Calculated properties

When LuYAl2O6 (P4/mmm) is calculated with PBEsol, the V/N is 9.9 Å^3/atom.

When Ba2ZrRuO6 (#225) is calculated with r2SCAN, the mean density of states in a window of roughly ±0.2 eV centred on E_F is 0.256 states/eV per atom, the spin polarization P close to the Fermi level is -100 % and the largest local magnetic moment (spin contribution) is 1.139 μB.

When Cd2SSe (R3m) is calculated with PET-OMAD-S (machine-learned potential), the V/N is 26.4 Å^3/atom.

When InAl3P2As2 (#25) (at 0.5 gigapascals) is calculated with r2SCAN, the V/N is 22.7 Å^3/atom.

When CaHg2Sb2 (#139) (at 2 gigapascals) is calculated with WC, the mean density of states in a window of roughly ±0.2 eV centred on E_F is 0.485 states/eV per atom.

We ran PBE on γ-Si3N4 (Fd-3m) (at 16 GPa) and found that its unit-cell parameter a is 7.683 Å, its crystallographic density D_x is 4.109 g/cm³, its nearest-neighbor distance averaged over all atoms is 1.790 Å, its min. N–1NN distance is 1.759 Å, its distance from nitrogen to the furthest atom in its first coordination sphere is 1.867 Å and its volume change is -4.795 %. Measurements on Si3N4 (γ, Fd-3m) at ambient pressure find a = 7.8 Å (powder, X-ray diffraction) and a density of 4 g/cm³.

We ran SCAN on beta-gallium mononitride and found that its calculated smallest direct gap is 2.033 eV. Experimentally, GaN (F-43m) has a band gap of 3.3 eV (zincblende, 0 K, direct).

We ran PBE on HfTa2S5Se (P3m1) and found that its mean density of states in a window of roughly ±0.2 eV centred on E_F is 0.427 states/eV per atom.

When TiGe2O6 (#21) is calculated with SevenNet-0 (machine-learned potential) (remark: without LO-TO splitting), the highest phonon wavenumber at q = 0 (without LO–TO splitting) is 974 1/cm.

We ran r2SCAN on a 2D sheet of HfBr2 (hafnium(II) bromide) (remark: doubtful) and found that its effective mass of electrons is 0.43 m₀.

When MgZnSn2O6 (#146) is calculated with SevenNet-0 (machine-learned potential), the elastic stiffness constant C44 is 38.59 GPa, the Poisson's ratio (Voigt–Reuss–Hill average) is 0.340, the longitudinal wave speed c_L in a polycrystal is 5.961 km/s, the transverse wave speed c_T in a polycrystalline solid is 2.933 km/s and the θ_D^el is 430.4 K.

When WNbO4 (#113) is calculated with HSEsol, the calculated energy band gap is 0.00 eV.

We ran HSE06 on zinc-blende titanium(IV) carbide (#216) and found that its calculated energy band gap is 1.18 eV.

We ran MS2 on perovskite barium metastannate and found that its calculated smallest direct gap is 1.720 eV. Measurements on it find a smallest direct gap of 3.57 eV (cubic perovskite, single crystal, 300 K, STEM-EELS).

When MgCo6Ge6 (#191) (+1.5% equibiaxial strain in (0001)) is calculated with PET-OMAD-S (machine-learned potential), the V/N is 13.0 Å^3/atom. Experiment gives unstrained MgCo6Ge6 (P6/mmm) a volume of 13.27 Å³/atom (diffraction).

We ran PBE on Sn2ZrTiO6 (#99) and found that its V/N is 14.3 Å^3/atom.